{"formula": "YCuTe2", "sg": "P2/m", "xc": "r2SCAN+rVV10", "shear modulus G [GPa]": 23, "E [GPa]": 59}
{"formula": "Ni3Rh5", "sg": "Cmmm", "xc": "PBEsol", "E_f [eV/atom]": 0.06}
{"formula": "Ti3Mo2Si3", "sg": "Amm2, No. 38", "case": "non-spin-polarized", "xc": "r²SCAN", "mass per unit volume [g/cc]": 5.91, "cohesive energy per atom [eV/atom]": 5.54, "density of states at the Fermi level [per eV per atom]": 0.725}
{"formula": "Mg3Pd4Bi", "sg": "Im-3m, No. 229", "xc": "r2SCAN+rVV10, with independent particles", "imaginary part of the film's refractive index at 193 nm": 1.50, "thin-film refractive index (n) at λ = 193 nm": 1.23, "film thickness required to reach an optical density of 3 at 193 nm [nm]": 74}
{"formula": "HgNb2Te4", "sg": "P3m1, No. 156", "xc": "r2SCAN+rVV10", "E_f [eV/atom]": -0.43}
{"formula": "LiSi2N3", "sg": "Cmc21, No. 36", "observed": "optical gap = 6.4 eV (the energy of exciton creation, at an unstated temperature, by diffuse reflectance)", "xc": "r²SCAN", "calculated bandgap [eV]": 5.75}
{"formula": "DyPt8P2", "sg": "C2/m, No. 12", "xc": "r²SCAN", "remark": "4f moments left out", "magnetization M [Bohr magnetons per atom]": 0.00}
{"formula": "ordered Ta0.5Nb0.5O2", "sg": "C2/m, No. 12", "xc": "AMSET without the carriers' screening of phonons (r2SCAN's bands fitted to HSE06's, with spin-orbit coupling)", "polar optical phonon (POP) fraction of intrinsic hole scattering at 600 K [%]": 79, "p-type power factor anisotropy at 600 K (AMSET, best-axis peak over worst-axis value at the same doping)": 6.8, "(S²σ)_max for hole doping along the highest-PF axis (AMSET, T = 600 K) [μW/(cm K²)]": 7.0, "AMSET electrical conductivity at 600 K for a hole concentration of 10¹⁹ cm⁻³ [S/cm]": 2, "AMSET-calculated mobility at 600 K for a hole concentration of 10¹⁹ cm⁻³ [cm²/Vs]": 1}
{"formula": "B2 PdBe", "xc": "phonons alone in PBEsol, at 300 K", "electron mean free path λ (300 K) [nm]": 12.8}
{"formula": "HfTiInN", "sg": "P-3m1, No. 164", "xc": "r²SCAN", "magnetization M [Bohr magnetons per atom]": 0.00}
{"formula": "CrSi", "sg": "P213", "case": "(100) surface, no spin", "xc": "PBEsol", "surface energy σ [J/m2]": 2.52}
{"formula": "La2Cu2Tl", "sg": "P4/mbm", "xc": "r2SCAN, with independent particles", "imaginary part of the film's refractive index at 248 nm": 2.25, "thin-film refractive index (n) at λ = 248 nm": 1.30}
{"formula": "Sr2NiTeO6", "sg": "I4/m, No. 87", "case": "(112) slab", "xc": "r2SCAN+U", "remark": "perhaps lowered by a distortion", "surface energy σ [J/m2]": 1.27}
{"formula": "NbO", "sg": "Pm-3m", "xc": "r²SCAN", "mean imaginary relative permittivity ε″ due to interband transitions in the 800–2500 nm range": 19.5, "mean absorption cross section per unit volume of a small sphere in water at wavelengths from 700 to 1350 nm [μm² per μm³]": 6.8, "mean absorption cross section per unit volume of a small sphere in water at wavelengths from 400 to 700 nm [μm² per μm³]": 18.4}
{"formula": "MgNi2Sn2", "sg": "P-3m1, No. 164", "case": "(11-20) slab, non-spin-polarized", "xc": "r²SCAN", "workfunction [eV]": 4.31}
{"formula": "La2SbS5", "sg": "P-1, No. 2", "case": "(001) slab", "xc": "r²SCAN", "surface energy σ [J/m2]": 0.10}